Computed values

## orthorhombic Mg3(BO3)2 (magnesium orthoborate) (Pnnm)
HSE results
theoretical band gap E_g: 7.27 eV

## rhombohedral LiPt3Sn2 (R-3m)
r²SCAN results
minimum eigenvalue of the electron-phonon resistivity tensor ρ_e-ph at room temperature: 10.31 μΩ-cm

## Tl2TeBr6 (P4/mnc)
HSE results
theoretical band gap E_g: 2.63 eV
experiment: optical gap 2.06 eV (optical)

## rhombohedral CsBa4Nb3O12 (R-3m)
r²SCAN results
V/N: 18.4 A^3/atom

## Cd2SbBF4 (P212121)
an independent-particle absorption spectrum (r2SCAN+rVV10, shifted to HSE06's gap) results
Δn(589 nm): 0.298
n at 589 nm: 2.31
theoretical absorption onset relative to the band gap: 0.15 eV

## cubic Ba2CoTeO6 (Fm-3m)
r2SCAN+U results
V/N: 13.6 A^3/atom

## trigonal Ba4Hg2Te3 (P-3m1)
r2SCAN+rVV10 results
formation energy from the elements: -1.56 eV/atom

## BaAuPb2Bi (I4mm)
r²SCAN results
crystal density: 9.68 g/cm3
decomposition energy (negative if stable): 106 meV/atom
cohesive energy E_c: 3.13 eV/atom
density of states at the Fermi level: 0.41 per eV per atom

## CsBrCl4 (P-1)
r2SCAN+rVV10 with independent particles and HSE06's gap, where absorption reaches 1 per μm results
remark: by direct transitions alone, 0.26 eV above the indirect gap
E(α = 1 μm⁻¹): 3.91 eV

## monoclinic KGeBrCl2 (P2_1/m)
HSE results
theoretical band gap E_g: 3.94 eV

## rhombohedral Mg2OsH6 (R-3)
r2SCANh results
formation energy from the elements: -0.43 eV/atom

## monoclinic Rb2(NO2)Br (C2)
r²SCAN results
magnetic moment per atom: 0.00 μB/atom

## Ca2BN2Cl (R-3m)
r2SCAN, of the electrons alone, at long wavelengths results
refractive index (RI): 1.825
birefringence: 0.090

## Hg2ZrF6 (R3)
r²SCAN results
magnetic moment per atom: 0.00 μB/atom

## trigonal YZnPS (P3m1)
GW (G₀W₀@r2SCAN) results
theoretical band gap E_g: 1.98 eV

## hexagonal CaInAl (P6_3mc)
r²SCAN results
formation energy from the elements: -0.46 eV/atom

## orthorhombic HgUO4 (Cmmm)
r2SCAN+rVV10 results
magnetic moment per atom: 0.00 μB/atom

## Na2TiBr6 (R-3)
r2SCAN+rVV10 results
decomposition energy (negative if stable): 16 meV/atom

## cubic Rb2CuRhBr6 (Fm-3m)
r2SCAN+rVV10 results
theoretical min. direct gap: 0.39 eV

## tetragonal AlTi4N5 (I4/mmm)
r2SCAN, for the best-conducting or the mean polarisation results
remark: above a zero of ε1 at 2.65 eV that is too damped to count
energy of the lowest-lying plasmon mode for the most conducting or the mean polarization: 12.68 eV

## orthorhombic LiBaBr3 (Cmcm)
r²SCAN results
high-frequency relative permittivity: 3.35
frequency of the lowest-lying optic mode at the zone centre: -88 1/cm
frequency of the highest optical mode at the Γ point (LO–TO splitting included): 317 1/cm

## Cs2Te·3H2O (P3m1)
r²SCAN results
formation energy from the elements: -1.10 eV/atom

## orthorhombic LiZnAs (lithium zinc arsenide) (Pnma)
HSE06+D3 results
magnetic moment per atom: 0.00 μB/atom

## orthorhombic BaMg2Se2S (Cmc2_1)
HSE results
theoretical band gap E_g: 3.50 eV